First-principles data

We ran Boltzmann equation in PET-MAD, on a structure that the potential relaxed and DFT didn't on LiSrAs (lithium strontium arsenide) (space group P-6m2) (temperature: 300, grain: 50) and found that its directionally averaged lattice contribution to the thermal conductivity at 300 K (MLFF + BTE) is 3.92 W m⁻¹ K⁻¹, its maximum directional lattice thermal conductivity κ_lat at T = 300 K (BTE with MLIP force constants) is 4.35 W m⁻¹ K⁻¹, its LTC in the most thermally resistive direction at 300 K from the phonon Boltzmann equation with MLIP force constants is 3.70 W m⁻¹ K⁻¹, its lattice thermal conductivity anisotropy ratio κ_max/κ_min at 300 K (BTE, machine-learned potential) is 1.18, its directionally averaged lattice thermal conductivity κ_L of the isotopically pure crystal at 300 K from the phonon BTE with an ML potential is 3.95 W m⁻¹ K⁻¹ and its mean relative phonon linewidth at 300 K (BTE, machine-learning potential) is 1.4 %. We ran Boltzmann equation in PET-MAD, on a structure that the potential relaxed and DFT didn't on K2InBi2 intermetallic (space group Pnma) (temperature: 300) and found that its directionally averaged lattice contribution to the thermal conductivity at 300 K (MLFF + BTE) is 0.25 W m⁻¹ K⁻¹, its maximum directional lattice thermal conductivity κ_lat at T = 300 K (BTE with MLIP force constants) is 0.29 W m⁻¹ K⁻¹, its LTC in the most thermally resistive direction at 300 K from the phonon Boltzmann equation with MLIP force constants is 0.22 W m⁻¹ K⁻¹, its lattice thermal conductivity anisotropy ratio κ_max/κ_min at 300 K (BTE, machine-learned potential) is 1.29, its directionally averaged lattice thermal conductivity κ_L of the isotopically pure crystal at 300 K from the phonon BTE with an ML potential is 0.26 W m⁻¹ K⁻¹ and its mean relative phonon linewidth at 300 K (BTE, machine-learning potential) is 5.0 %. When K2AuInP2 (space group Ibam) (temperature: 300) is calculated with Boltzmann equation in PET-MAD, on a structure that the potential relaxed and DFT didn't, the directionally averaged lattice contribution to the thermal conductivity at 300 K (MLFF + BTE) is 0.62 W m⁻¹ K⁻¹, the maximum directional lattice thermal conductivity κ_lat at T = 300 K (BTE with MLIP force constants) is 0.75 W m⁻¹ K⁻¹, the LTC in the most thermally resistive direction at 300 K from the phonon Boltzmann equation with MLIP force constants is 0.55 W m⁻¹ K⁻¹, the lattice thermal conductivity anisotropy ratio κ_max/κ_min at 300 K (BTE, machine-learned potential) is 1.35, the directionally averaged lattice thermal conductivity κ_L of the isotopically pure crystal at 300 K from the phonon BTE with an ML potential is 0.62 W m⁻¹ K⁻¹ and the mean relative phonon linewidth at 300 K (BTE, machine-learning potential) is 5.9 %. When Pd3UO6 (palladium uranium oxide) (space group P-3m1) (temperature: 300) is calculated with Boltzmann equation in PET-OMat, on a structure that the potential relaxed and DFT didn't, the directionally averaged lattice contribution to the thermal conductivity at 300 K (MLFF + BTE) is 13.79 W m⁻¹ K⁻¹, the maximum directional lattice thermal conductivity κ_lat at T = 300 K (BTE with MLIP force constants) is 15.14 W m⁻¹ K⁻¹, the LTC in the most thermally resistive direction at 300 K from the phonon Boltzmann equation with MLIP force constants is 11.09 W m⁻¹ K⁻¹, the lattice thermal conductivity anisotropy ratio κ_max/κ_min at 300 K (BTE, machine-learned potential) is 1.37, the directionally averaged lattice thermal conductivity κ_L of the isotopically pure crystal at 300 K from the phonon BTE with an ML potential is 14.15 W m⁻¹ K⁻¹ and the mean relative phonon linewidth at 300 K (BTE, machine-learning potential) is 0.9 %. We ran Boltzmann equation in PET-MAD, on a structure that the potential relaxed and DFT didn't on Rb2Al2B2O7 (space group P321) (temperature: 300) and found that its directionally averaged lattice contribution to the thermal conductivity at 300 K (MLFF + BTE) is 0.99 W m⁻¹ K⁻¹, its maximum directional lattice thermal conductivity κ_lat at T = 300 K (BTE with MLIP force constants) is 1.11 W m⁻¹ K⁻¹, its LTC in the most thermally resistive direction at 300 K from the phonon Boltzmann equation with MLIP force constants is 0.75 W m⁻¹ K⁻¹, its lattice thermal conductivity anisotropy ratio κ_max/κ_min at 300 K (BTE, machine-learned potential) is 1.49, its directionally averaged lattice thermal conductivity κ_L of the isotopically pure crystal at 300 K from the phonon BTE with an ML potential is 1.00 W m⁻¹ K⁻¹ and its mean relative phonon linewidth at 300 K (BTE, machine-learning potential) is 7.9 %. When cubic ScF3 (temperature: 300) is calculated with Boltzmann equation in PET-OMat (on a structure that the potential relaxed and DFT didn't), the directionally averaged lattice contribution to the thermal conductivity at 300 K (MLFF + BTE) is 4.90 W m⁻¹ K⁻¹, the maximum directional lattice thermal conductivity κ_lat at T = 300 K (BTE with MLIP force constants) is 4.90 W m⁻¹ K⁻¹, the LTC in the most thermally resistive direction at 300 K from the phonon Boltzmann equation with MLIP force constants is 4.90 W m⁻¹ K⁻¹, the lattice thermal conductivity anisotropy ratio κ_max/κ_min at 300 K (BTE, machine-learned potential) is 1.00, the directionally averaged lattice thermal conductivity κ_L of the isotopically pure crystal at 300 K from the phonon BTE with an ML potential is 4.90 W m⁻¹ K⁻¹ and the mean relative phonon linewidth at 300 K (BTE, machine-learning potential) is 7.5 %. In experiments on it, the thermal conductivity is 9.6 W/(m K) (single crystal, 300 K, absolute steady-state axial heat flow). We ran Boltzmann equation in PET-MAD, on a structure that the potential relaxed and DFT didn't on ilmenite-type KSbO3 (temperature: 300) and found that its directionally averaged lattice contribution to the thermal conductivity at 300 K (MLFF + BTE) is 6.22 W m⁻¹ K⁻¹, its maximum directional lattice thermal conductivity κ_lat at T = 300 K (BTE with MLIP force constants) is 7.85 W m⁻¹ K⁻¹, its LTC in the most thermally resistive direction at 300 K from the phonon Boltzmann equation with MLIP force constants is 2.95 W m⁻¹ K⁻¹, its lattice thermal conductivity anisotropy ratio κ_max/κ_min at 300 K (BTE, machine-learned potential) is 2.66, its directionally averaged lattice thermal conductivity κ_L of the isotopically pure crystal at 300 K from the phonon BTE with an ML potential is 6.25 W m⁻¹ K⁻¹ and its mean relative phonon linewidth at 300 K (BTE, machine-learning potential) is 1.7 %. We ran Boltzmann equation in PET-OMAD, on a structure that the potential relaxed and DFT didn't on BeAuScS3 (beryllium gold scandium sulfide) (space group P63mc) (temperature: 300) and found that its directionally averaged lattice contribution to the thermal conductivity at 300 K (MLFF + BTE) is 7.56 W m⁻¹ K⁻¹, its maximum directional lattice thermal conductivity κ_lat at T = 300 K (BTE with MLIP force constants) is 7.91 W m⁻¹ K⁻¹, its LTC in the most thermally resistive direction at 300 K from the phonon Boltzmann equation with MLIP force constants is 6.85 W m⁻¹ K⁻¹, its lattice thermal conductivity anisotropy ratio κ_max/κ_min at 300 K (BTE, machine-learned potential) is 1.16, its directionally averaged lattice thermal conductivity κ_L of the isotopically pure crystal at 300 K from the phonon BTE with an ML potential is 7.63 W m⁻¹ K⁻¹ and its mean relative phonon linewidth at 300 K (BTE, machine-learning potential) is 2.4 %. When CaSc2S4 (calcium scandium sulfide) (space group Pnma) (temperature: 300) is calculated with Boltzmann equation in PET-MAD, on a structure that the potential relaxed and DFT didn't, the directionally averaged lattice contribution to the thermal conductivity at 300 K (MLFF + BTE) is 3.71 W m⁻¹ K⁻¹, the maximum directional lattice thermal conductivity κ_lat at T = 300 K (BTE with MLIP force constants) is 6.25 W m⁻¹ K⁻¹, the LTC in the most thermally resistive direction at 300 K from the phonon Boltzmann equation with MLIP force constants is 1.96 W m⁻¹ K⁻¹, the lattice thermal conductivity anisotropy ratio κ_max/κ_min at 300 K (BTE, machine-learned potential) is 3.19, the directionally averaged lattice thermal conductivity κ_L of the isotopically pure crystal at 300 K from the phonon BTE with an ML potential is 3.74 W m⁻¹ K⁻¹ and the mean relative phonon linewidth at 300 K (BTE, machine-learning potential) is 1.4 %. We ran Boltzmann equation in PET-OMat, on a structure that the potential relaxed and DFT didn't on CeThN2Te (space group P4/mmm) (temperature: 300) and found that its directionally averaged lattice contribution to the thermal conductivity at 300 K (MLFF + BTE) is 7.39 W m⁻¹ K⁻¹, its maximum directional lattice thermal conductivity κ_lat at T = 300 K (BTE with MLIP force constants) is 10.35 W m⁻¹ K⁻¹, its LTC in the most thermally resistive direction at 300 K from the phonon Boltzmann equation with MLIP force constants is 1.46 W m⁻¹ K⁻¹, its lattice thermal conductivity anisotropy ratio κ_max/κ_min at 300 K (BTE, machine-learned potential) is 7.11, its directionally averaged lattice thermal conductivity κ_L of the isotopically pure crystal at 300 K from the phonon BTE with an ML potential is 7.51 W m⁻¹ K⁻¹ and its mean relative phonon linewidth at 300 K (BTE, machine-learning potential) is 1.5 %. We ran Boltzmann equation in PET-MAD, on a structure that the potential relaxed and DFT didn't on Ca7SCl12 (space group R-3) (temperature: 300) and found that its directionally averaged lattice contribution to the thermal conductivity at 300 K (MLFF + BTE) is 1.37 W m⁻¹ K⁻¹, its maximum directional lattice thermal conductivity κ_lat at T = 300 K (BTE with MLIP force constants) is 1.73 W m⁻¹ K⁻¹, its LTC in the most thermally resistive direction at 300 K from the phonon Boltzmann equation with MLIP force constants is 1.20 W m⁻¹ K⁻¹, its lattice thermal conductivity anisotropy ratio κ_max/κ_min at 300 K (BTE, machine-learned potential) is 1.44, its directionally averaged lattice thermal conductivity κ_L of the isotopically pure crystal at 300 K from the phonon BTE with an ML potential is 1.39 W m⁻¹ K⁻¹ and its mean relative phonon linewidth at 300 K (BTE, machine-learning potential) is 2.8 %. We ran Boltzmann equation in PET-MAD, on a structure that the potential relaxed and DFT didn't on enargite-type Cu3PSe4 (temperature: 300) and found that its directionally averaged lattice contribution to the thermal conductivity at 300 K (MLFF + BTE) is 2.91 W m⁻¹ K⁻¹, its maximum directional lattice thermal conductivity κ_lat at T = 300 K (BTE with MLIP force constants) is 3.26 W m⁻¹ K⁻¹, its LTC in the most thermally resistive direction at 300 K from the phonon Boltzmann equation with MLIP force constants is 2.57 W m⁻¹ K⁻¹, its lattice thermal conductivity anisotropy ratio κ_max/κ_min at 300 K (BTE, machine-learned potential) is 1.27, its directionally averaged lattice thermal conductivity κ_L of the isotopically pure crystal at 300 K from the phonon BTE with an ML potential is 2.92 W m⁻¹ K⁻¹ and its mean relative phonon linewidth at 300 K (BTE, machine-learning potential) is 3.3 %.